DFT results

| Formula | Symmetry | Case | Method | Result | experiment |
|---|---|---|---|---|---|
| α-GeSe | - | (201) surface plane, outermost layer Se, subsurface Se and 2 Ge, from the bulk band edges | DFT-HSE06 | VBM depth below vacuum 5.4 eV | GeSe (orthorhombic (GeS-type, Pnma)): ionisation energy 5.47 eV (photoemission) |
| AlNi2La2 | C2/c, no. 15 | (100) surface plane, outermost layer La, subsurface Ni | DFT-r2SCAN | surface formation energy 0.9 J m⁻² | - |
| Cu2RuCl6 | R-3 | - | r²SCAN+rVV10 | magnetization 0.13 T; degree of spin polarisation at the Fermi energy -100 % | - |
| MoO3 | Cmcm, no. 63 | (010) surface plane, outermost layer O, subsurface Mo, from the bulk band edges | DFT-HSE06 | VBM depth below vacuum 9.0 eV | MoO3 (Pnma): ionisation energy 9.5 eV |